First-principles data

2H-copper aluminum dioxide was studied in r²SCAN, where its G equals 88.5 GPa, its tensile modulus equals 229 GPa, its ν equals 0.30, its crystallographic density Dx equals 5.14 g/cm3, its K equals 181 GPa and its universal anisotropy factor AU equals 2.5. When CuAlO2 (R-3m) is measured, the bulk modulus is 200 GPa (high-pressure X-ray diffraction). When CuAlO2 (rhombohedral, R-3m) is measured, the density is 5.104 g/cm³ (X-ray). Within r²SCAN, Ru4CuAl5 [P4/mmm] is found to have a G of 109 GPa, a tensile modulus of 277 GPa, a ν of 0.27, a crystallographic density Dx of 7.57 g/cm3, a K of 198 GPa and a universal anisotropy factor AU of 0.17. SiH [P-3m1] was studied in r2SCAN+rVV10, where its G equals 19.9 GPa, its tensile modulus equals 47.3 GPa, its ν equals 0.19, its crystallographic density Dx equals 1.49 g/cm3, its K equals 11.8 GPa and its universal anisotropy factor AU equals 7.7. tetragonal In₂Pd₉Ti [P4/mmm] was studied in r²SCAN, where its G equals 55.5 GPa, its tensile modulus equals 150 GPa, its ν equals 0.35, its crystallographic density Dx equals 11 g/cm3, its K equals 170 GPa and its universal anisotropy factor AU equals 1.4. monoclinic dicalcium uranate [P2₁/c] was studied in r²SCAN, where its G equals 36.1 GPa, its tensile modulus equals 96.7 GPa, its ν equals 0.34, its crystallographic density Dx equals 5.67 g/cm3, its K equals 99.0 GPa and its universal anisotropy factor AU equals 1.3. Experiment gives it a density of 5.55 g/cm³ (294.65 K). Within r²SCAN, cubic zirconium(IV) carbide is found to have a G of 172 GPa, a tensile modulus of 413 GPa, a ν of 0.20, a crystallographic density Dx of 6.56 g/cm3, a K of 231 GPa and a universal anisotropy factor AU of 0.01. Experiment gives it a shear modulus of 172 GPa (single crystal, 298 K, carbon-deficient, C/Zr 0.94-0.89), a Young's modulus of 402 GPa (before irradiation), a Poisson's ratio of 0.2 (face-centred cubic), a density of 6730 kg/m³, or 6.73 g/cm³ and a bulk modulus of 223 GPa (cubic, 293 K, polycrystal average from single-crystal data). hexagonal BaGaSi [P6̄m2] was studied in r²SCAN, where its G equals 43.6 GPa, its tensile modulus equals 103 GPa, its ν equals 0.18, its crystallographic density Dx equals 4.87 g/cm3, its K equals 53.4 GPa and its universal anisotropy factor AU equals 0.09. rhombohedral CrMnO₁₂P₃Ti [R3c] was studied in r2SCAN+U, where its G equals 67.1 GPa, its tensile modulus equals 175 GPa, its ν equals 0.30, its crystallographic density Dx equals 3.32 g/cm3, its K equals 146 GPa and its universal anisotropy factor AU equals 0.03. Within r2SCAN+rVV10, monoclinic Hg₃S₄Tl₂ [C2/c] is found to have a G of 14.2 GPa, a tensile modulus of 36.3 GPa, a ν of 0.28, a crystallographic density Dx of 8.26 g/cm3, a K of 25.7 GPa and a universal anisotropy factor AU of 0.91. monoclinic BrIMg [C2/m] was studied in r2SCAN+rVV10, where its G equals 10.1 GPa, its tensile modulus equals 25.8 GPa, its ν equals 0.27, its crystallographic density Dx equals 4.18 g/cm3, its K equals 16.7 GPa and its universal anisotropy factor AU equals 4.2. tetragonal AlMnRu₂ [P4/mmm] was studied in r²SCAN, where its G equals 132 GPa, its tensile modulus equals 329 GPa, its ν equals 0.25, its crystallographic density Dx equals 8.93 g/cm3, its K equals 217 GPa and its universal anisotropy factor AU equals 0.29. Within r²SCAN, tetragonal MnRh₆Ta [P4/mmm] is found to have a G of 136 GPa, a tensile modulus of 345 GPa, a ν of 0.27, a crystallographic density Dx of 12.5 g/cm3, a K of 250 GPa and a universal anisotropy factor AU of 0.53. Within r²SCAN, Co2Pd [Pnma] is found to have a G of 58.6 GPa, a tensile modulus of 160 GPa, a ν of 0.36, a crystallographic density Dx of 10.1 g/cm3, a K of 192 GPa and a universal anisotropy factor AU of 0.59. Within r2SCAN+rVV10, monoclinic CH₃NH₃AsO₂·H₂O [P2₁] is found to have a G of 9.5 GPa, a tensile modulus of 25.1 GPa, a ν of 0.32, a crystallographic density Dx of 2.03 g/cm3, a K of 21.7 GPa and a universal anisotropy factor AU of 1.6. Within r2SCAN+U, BaCoSiO4 [P63] is found to have a G of 33.6 GPa, a tensile modulus of 87.9 GPa, a ν of 0.31, a crystallographic density Dx of 4.58 g/cm3, a K of 76.0 GPa and a universal anisotropy factor AU of 0.17. Within r²SCAN, tetragonal Cu₂Sc₃ [P4/mmm] is found to have a G of 42.7 GPa, a tensile modulus of 109 GPa, a ν of 0.28, a crystallographic density Dx of 4.67 g/cm3, a K of 81.6 GPa and a universal anisotropy factor AU of 0.08. monoclinic Pd₈Si₂Te [C2/m] was studied in r²SCAN, where its G equals 44.9 GPa, its tensile modulus equals 122 GPa, its ν equals 0.36, its crystallographic density Dx equals 10.1 g/cm3, its K equals 147 GPa and its universal anisotropy factor AU equals 1.2. monoclinic Ba₃Cu₂Ge₄ [C2/m] was studied in r²SCAN, where its G equals 30.8 GPa, its tensile modulus equals 76.7 GPa, its ν equals 0.25, its crystallographic density Dx equals 5.76 g/cm3, its K equals 50.2 GPa and its universal anisotropy factor AU equals 0.06. tetragonal silver tetrachloroaluminate [I4̄] was studied in r2SCAN+rVV10, where its G equals 3.2 GPa, its tensile modulus equals 8.9 GPa, its ν equals 0.39, its crystallographic density Dx equals 2.88 g/cm3, its K equals 13.1 GPa and its universal anisotropy factor AU equals 2.2. Within r²SCAN, Sr8RhSi2O14 [C2] is found to have a G of 42.0 GPa, a tensile modulus of 110 GPa, a ν of 0.31, a crystallographic density Dx of 4.95 g/cm3, a K of 95.2 GPa and a universal anisotropy factor AU of 0.46. monoclinic Al₃Ca₂Pd₂ [C2/m] was studied in r²SCAN, where its G equals 39.3 GPa, its tensile modulus equals 99.1 GPa, its ν equals 0.26, its crystallographic density Dx equals 4.34 g/cm3, its K equals 65.2 GPa and its universal anisotropy factor AU equals 1.4. orthorhombic Fe₂Ga₃Sr [Cmcm] was studied in r²SCAN, where its G equals 47.6 GPa, its tensile modulus equals 118 GPa, its ν equals 0.24, its crystallographic density Dx equals 6.22 g/cm3, its K equals 75.9 GPa and its universal anisotropy factor AU equals 0.36. Within r²SCAN, orthorhombic AlIrLa [Pnma] is found to have a G of 25.6 GPa, a tensile modulus of 70.8 GPa, a ν of 0.38, a crystallographic density Dx of 9.43 g/cm3, a K of 99.7 GPa and a universal anisotropy factor AU of 1.1. Within r²SCAN, rhombohedral C₂NbV₂ [R3̄m] is found to have a G of 132 GPa, a tensile modulus of 335 GPa, a ν of 0.27, a crystallographic density Dx of 6.53 g/cm3, a K of 243 GPa and a universal anisotropy factor AU of 0.64. Within r²SCAN, orthorhombic Ca₂Cu₂Pt [Immm] is found to have a G of 24.5 GPa, a tensile modulus of 65.9 GPa, a ν of 0.35, a crystallographic density Dx of 6.75 g/cm3, a K of 67.7 GPa and a universal anisotropy factor AU of 2.7. Within r²SCAN, tetragonal Au₂Ti₅V [P4̄m2] is found to have a G of 79.1 GPa, a tensile modulus of 201 GPa, a ν of 0.27, a crystallographic density Dx of 8.78 g/cm3, a K of 144 GPa and a universal anisotropy factor AU of 0.07. Within r²SCAN, trigonal GaSb₆Zr₁₀ [P3̄1m] is found to have a G of 61.7 GPa, a tensile modulus of 158 GPa, a ν of 0.28, a crystallographic density Dx of 7.67 g/cm3, a K of 119 GPa and a universal anisotropy factor AU of 0.60. Within r²SCAN, orthorhombic BaCa₄Sr₃ [Pmn2₁] is found to have a G of 5.9 GPa, a tensile modulus of 15.4 GPa, a ν of 0.31, a crystallographic density Dx of 2.29 g/cm3, a K of 13.4 GPa and a universal anisotropy factor AU of 1.0. rhombohedral zinc dinitrate [R3] was studied in r2SCAN+rVV10, where its G equals 20.3 GPa, its tensile modulus equals 52.2 GPa, its ν equals 0.28, its crystallographic density Dx equals 3.31 g/cm3, its K equals 35.6 GPa and its universal anisotropy factor AU equals 5.5. hexagonal Al₃CoGe₂Hf₃ [P6̄2m] was studied in r²SCAN, where its G equals 76.3 GPa, its tensile modulus equals 193 GPa, its ν equals 0.26, its crystallographic density Dx equals 9.19 g/cm3, its K equals 136 GPa and its universal anisotropy factor AU equals 0.48. Within r²SCAN, rhombohedral bismuth scandium oxide [R3̄] is found to have a G of 47.6 GPa, a tensile modulus of 126 GPa, a ν of 0.32, a crystallographic density Dx of 7.28 g/cm3, a K of 110 GPa and a universal anisotropy factor AU of 0.62. tetragonal AlHf₂Pt₉ [P4/mmm] was studied in r²SCAN, where its G equals 103 GPa, its tensile modulus equals 271 GPa, its ν equals 0.32, its crystallographic density Dx equals 18.9 g/cm3, its K equals 248 GPa and its universal anisotropy factor AU equals 0.43.